Simulation summary

orthorhombic CeAsS (Pnma, No. 62)
functional: r2SCAN
largest spin moment within a sphere: 0.93 μB
best other order less best altermagnet: -56 meV per magnetic atom

monoclinic Cs2RbRuO4 (C2, No. 5)
functional: r2SCAN
largest spin moment within a sphere: 0.47 μB

monoclinic KNpF5 (C2/c, No. 15)
functional: r2SCAN+U
largest spin moment within a sphere: 2.53 μB
mean spin splitting in the top 1 eV of filled states: 0.001 eV
mean spin splitting in the bottom 1 eV of empty states: 0.001 eV
best other order less best altermagnet: 0.0 meV per magnetic atom

orthorhombic Cr2Ir3B5 (Imm2, No. 44)
functional: r2SCAN
largest spin moment within a sphere: 1.32 μB
best other order less best altermagnet: -94 meV per magnetic atom

monoclinic CsTlNpSe3 (P21/m, No. 11)
functional: r2SCAN+rVV10
largest spin moment within a sphere: 3.03 μB

tetragonal CrNi4 (I4/m, No. 87)
functional: r2SCAN
largest spin moment within a sphere: 2.36 μB

tetragonal CsCuF3 (I4/mcm, No. 140)
functional: r2SCAN+U
largest spin moment within a sphere: 0.76 μB
best other order less best altermagnet: -2.6 meV per magnetic atom

rhombohedral FeScF6 (R-3, No. 148)
functional: r2SCAN+U
largest spin moment within a sphere: 4.12 μB

LuFe2O4 (Pm)
functional: r2SCAN+U
largest spin moment within a sphere: 3.83 μB

rhombohedral MnTi(BO3)2 (R-3, No. 148)
functional: r2SCAN+U
largest spin moment within a sphere: 4.31 μB

orthorhombic Sr2La6Cu3TiO16 (Cmmm, No. 65)
functional: r2SCAN+U
largest spin moment within a sphere: 0.65 μB

tetragonal NbV4Cr5 (P4/mmm, No. 123)
functional: r2SCAN
largest spin moment within a sphere: 1.86 μB

monoclinic Ag3FePd3O8 (C2/m, No. 12)
functional: r2SCAN+U
largest spin moment within a sphere: 3.96 μB

monoclinic La2TiVS6 (P21/c, No. 14)
functional: r2SCAN
largest spin moment within a sphere: 2.14 μB
mean spin splitting in the top 1 eV of filled states: 0.021 eV
mean spin splitting in the bottom 1 eV of empty states: 0.023 eV
best other order less best altermagnet: 5.1 meV per magnetic atom

hexagonal Ag2BiV3S6 (P-62m, No. 189)
functional: r2SCAN
largest spin moment within a sphere: 0.77 μB

cubic CrGe (P213, No. 198)
functional: r2SCAN
largest spin moment within a sphere: 2.66 μB
mean spin splitting in the top 1 eV of filled states: 0.056 eV
mean spin splitting in the bottom 1 eV of empty states: 0.073 eV
largest spin polarisation of a current: 19 %
best other order less best altermagnet: 5.0 meV per magnetic atom

tetragonal BaCu4TiO(PO4)4 (P4212, No. 90)
functional: r2SCAN+U
largest spin moment within a sphere: 0.73 μB
mean spin splitting in the top 1 eV of filled states: 0.005 eV
mean spin splitting in the bottom 1 eV of empty states: 0.004 eV
best other order less best altermagnet: 0.0 meV per magnetic atom
measured: ordered moment = 0.8 μB (for Cu, on each Cu site, at 1.5 K, by neutron diffraction, on a powder)

orthorhombic TlMnVSe3 (Cmcm, No. 63)
functional: r2SCAN
largest spin moment within a sphere: 3.94 μB
best other order less best altermagnet: -75 meV per magnetic atom

CaOsBr6 (C2/m)
functional: r2SCAN+rVV10
largest spin moment within a sphere: 1.27 μB

Bi2NiAlO6 (R3)
functional: r2SCAN+U
largest spin moment within a sphere: 1.70 μB

Fe2Ga2S5 (P63/mmc)
functional: r2SCAN+rVV10
largest spin moment within a sphere: 3.32 μB
best other order less best altermagnet: -50 meV per magnetic atom

monoclinic K2UPuSe4 (P2/m, No. 10)
functional: r2SCAN+rVV10
largest spin moment within a sphere: 4.95 μB

tetragonal VCo4Ga5 (P4/mmm, No. 123)
functional: r2SCAN
largest spin moment within a sphere: 1.70 μB

rhombohedral Li4Y3PaTe8 (R-3m, No. 166)
functional: r2SCAN+rVV10
largest spin moment within a sphere: 1.34 μB

tetragonal CaTiSb (P4/nmm, No. 129)
functional: r2SCAN
largest spin moment within a sphere: 1.11 μB

orthorhombic ZnFeF4 (Cmmm, No. 65)
functional: r2SCAN+U
largest spin moment within a sphere: 3.47 μB

trigonal NiCu (P-3m1, No. 164)
functional: r2SCAN
largest spin moment within a sphere: 0.71 μB

tetragonal Cs2TcI5Cl (I4mm, No. 107)
functional: r2SCAN+rVV10
largest spin moment within a sphere: 2.10 μB

tetragonal MoFeAl (I4mm, No. 107)
functional: r2SCAN
largest spin moment within a sphere: 1.85 μB

orthorhombic CeCu5Au (Pnma, No. 62)
functional: r2SCAN
largest spin moment within a sphere: 0.87 μB
best other order less best altermagnet: -61 meV per magnetic atom

tetragonal BaGdCuO2(BO3) (P4bm, No. 100)
functional: r2SCAN+U
largest spin moment within a sphere: 6.90 μB
mean spin splitting in the top 1 eV of filled states: 0.017 eV
mean spin splitting in the bottom 1 eV of empty states: 0.009 eV
best other order less best altermagnet: 0.0 meV per magnetic atom

monoclinic CaPd2F8 (C2/m, No. 12)
functional: r2SCAN
largest spin moment within a sphere: 0.53 μB